Calculated properties

| Formula | Space group | Case | Theory | Result | observed |
|---|---|---|---|---|---|
| MgZn$_{2}$O$_{3}$(100) | C2/m, monoclinic | slab thickness = 13.4 Å | LDA | calculated energy gap 0.55 eV | MgZn2O3 (alloy, P63mc): band gap 3.99 eV (film, optical transmission) |
| Na$_{2}$CuInP$_{2}$(001) | P-4m2, tetragonal | slab thickness = 7.1 Å | LDA | ionization energy 2.50 eV | - |
| Co2GaAl | - | (110) film, about 8 Å thick, with Zn for the outermost Al | PBE | density of states within about 0.2 eV of the Fermi energy 0.836 states/eV per atom; spin polarization around the Fermi energy -22.79 %; maximum spin magnetic moment on a single atom 0.296 μ_B | - |
| AlGaV2Se8 | C2 | - | PET-MAD-S 1.6 (machine-learned potential) | enthalpy of formation -0.64 eV per atom | - |